Computed values

Calculations on Al3Hf3Pd2Rh [P-62m] with DFT-PBEsol (remark: without LO-TO splitting) yield a top zone-centre optical mode of 322 cm-1.

Calculations on MnNi3Ga [C2/c] with DFT-r2SCAN (remark: doubtful; without LO-TO splitting) yield a top zone-centre optical mode of 297 cm-1.

With PET-OMat-S (machine-learned potential), we obtain for Ir3Sc4 [R-3m] (remark: without LO-TO splitting) a top zone-centre optical mode of 264 cm-1.

Calculations on CaNb2O6 [C2/m] with DFT-PBEsol (remark: without LO-TO splitting) yield a top zone-centre optical mode of 847 cm-1. As measured, CaNb2O6 (Pbcn) has a highest zone-centre phonon of 904 cm⁻¹ (powder, FT-Raman at room temperature).